Calculated properties

Na8TiSiO8 in P1 by DFT (PBEsol) → mean nearest-neighbour (NN) distance of titanium for a coordination number of 4 1.824 angstrom
BiSb3S3Te3, 2D sheet by PBEsol+D3 (remark: doubtful) → IP 5.0 eV
GeSi9C2 in Pm, neutral germanium antisite on the carbon site (site 2 of 2), 24-atom cell by DFT (PBE) → average DOS within approximately ±0.4 eV of the Fermi level 0.083 states/eV per atom
Ru2GeSi in P21 by RPBE (remark: doubtful: the gap is so narrow that the bands may be crossed or inverted) → computed bandgap energy 0.1 eV; vs measured: RuSi0.5Ge0.5 (alloy, P213): band gap 0.2 eV (electrical transport)